Q: What does DFT-HSE06 give for monoclinic SrNa2SeS (space group C2/m, no. 12) (remark: doubtful: it includes the strain energy of another functional's geometry)?
A: The enthalpy of mixing ΔH_mix from the P-3m1 end members SrNa2S2 and SrNa2Se2 is 6.987 meV atom⁻¹.

Task: estimate the DFT-r2SCAN result for tetragonal MgHf4In5 (space group P4/mmm, no. 123).
Answer: lattice parameter a 3.108 Å, lattice constant c 22.28 Å, D_calc 10.12 g/cm3, ⟨d_NN⟩ 3.107 Å and minimum distance between any two atoms 3.104 Å

Q: What does DFT-r2SCAN give for orthorhombic Nb3VMo2Si4 (space group Amm2, no. 38)?
A: The N(E) within ~0.4 eV of E_F is 0.625 states/eV per atom and the enthalpy of mixing ΔH_mix from the P4/mbm end members Nb2MoSi2 and V2MoSi2 is 14.05 meV atom⁻¹.

Task: estimate the DFT-PBEsol result for tetragonal Ti4WRu3 (space group P4/mmm, no. 123).
Answer: single-crystal elastic constant C33 385.4 GPa, single-crystal elastic constant C44 91.94 GPa, polycrystalline Poisson's ratio ν (Hill average) 0.304, speed of sound (longitudinal, polycrystalline) 6.103 km s⁻¹, speed of sound (shear waves, polycrystal) 3.237 km s⁻¹ and Debye temperature from elastic constants 441.8 K

Task: estimate the DFT-r2SCAN result for the orthorhombic Ga3As2Sb(110) surface (space group Cmc2_1, no. 36) (12.1 Å film).
Answer: E_surf 0.53 J/m2

Q: What does SCAN give for a neutral Ge vacancy in ScNbGe (space group I4/mmm) (30-atom cell, from the pure elements) (remark: doubtful: it includes the strain energy of another functional's geometry)?
A: The defect formation enthalpy ΔH_f is 3.40 eV.

Task: estimate the DFT-PBEsol result for the neutral Cu vacancy (VCu) in monoclinic Sr2UCu2S5 (space group C2/m, no. 12) (30-atom cell).
Answer: mean outward NN displacement Δr around the defect 0.034 Å and maximum displacement of a host atom from its unrelaxed position 0.133 Å

Q: What does HSE03+SOC give for FeB-type TiSi (space group Pnma, no. 62)?
A: The N(E) within ~0.4 eV of E_F is 0.294 states/eV per atom.

Task: estimate the DFT-PBEsol result for orthorhombic MgGeSbAs (space group I2_12_12_1, no. 24).
Answer: heat of formation -0.11 eV/atom

Q: What does DFT-PBEsol give for the (100) surface of Ir4CuGa3 (space group I4/mmm) (10.6 Å film)?
A: The E_surf is 1.93 J/m2.

Task: estimate the SCAN+rVV10 result for a Bi dopant on a Ti site (BiTi) in MoSi2-type Ti2Pd (25% Bi).
Answer: N(E) within ~0.4 eV of E_F 0.887 states/eV per atom

Q: What does DFT-PBEsol give for tetragonal MnCoNi2 (space group I4/mmm, no. 139)?
A: The theoretical energy band gap is 0.00 eV.

Task: estimate the mTASK result for the (001) surface of Na2Li2IrO4 (space group C2/m) (18.0 Å film).
Answer: total magnetic moment per atom 0.11 Bohr magnetons per atom

Q: What does DFT-r2SCAN give for an As dopant on a Si site (AsSi) in orthorhombic RuNi3Si8 (space group Fmmm, no. 69) (1 in 16)?
A: The N(E) within ~0.4 eV of E_F is 0.200 states/eV per atom.

Task: estimate the DFT-PBEsol result for orthorhombic Pd5Ni4 (space group Immm, no. 71).
Answer: N(E) within ~0.2 eV of E_F 1.587 states/eV per atom, spin polarization P close to the Fermi level -75.88 % and highest spin moment of any atom 0.840 μ_B

Task: estimate the DFT-r2SCAN result for tetragonal Zr3Se (space group I-4, no. 82).
Answer: cell volume per atom 20.8 Å^3/atom

Task: estimate the HSEsol result for Mo3Ni (space group Pm-3n).
Answer: N(E) within ~0.4 eV of E_F 0.775 states/eV per atom

Task: estimate the DFT-PBEsol result for a Cd dopant on an Al site (CdAl) (site 2 of 2) in tetragonal NbNiAl2 (space group I-4m2, no. 119) (25% Cd).
Answer: N(E) within ~0.4 eV of E_F 0.737 states/eV per atom

Task: estimate the DFT-HSE06 result for a neutral H interstitial in Cs2TiP2 (space group Ibam) (30-atom cell, from the pure elements) (remark: doubtful: it includes the strain energy of another functional's geometry).
Answer: defect formation enthalpy ΔH_f 0.39 eV

Q: What does DFT-PBEsol give for the (001) surface of Ni8InSn2 (space group Immm) (16.4 Å film)?
A: The theoretical energy band gap is 0.00 eV.

Task: estimate the DFT-HSE06 result for CrSi2-type NbGe2.
Answer: theoretical energy band gap 0.00 eV
When it is measured, the band gap is 0 eV (a metal, no gap).

Q: What does DFT-HSE06 give for S substituting for Se (3-fold site) in a sheet of As2Se3 (1 in 27) (remark: doubtful: it includes the strain energy of another functional's geometry)?
A: The substitution energy is 0.18 eV.

Task: estimate the SevenNet-0 (machine-learned potential) result for a neutral Mn vacancy (next to 12 Ni) in Mn2CoNi5 (space group P4/mmm) (32-atom cell, from the pure elements).
Answer: defect formation enthalpy ΔH_f 1.64 eV

Task: estimate the DFT-r2SCAN result for the neutral Zn vacancy (VZn) in monoclinic Hg3ZnSe2Te2 (space group Pm, no. 6) (32-atom cell).
Answer: mean outward NN displacement Δr around the defect 0.034 Å and maximum displacement of a host atom from its unrelaxed position 0.300 Å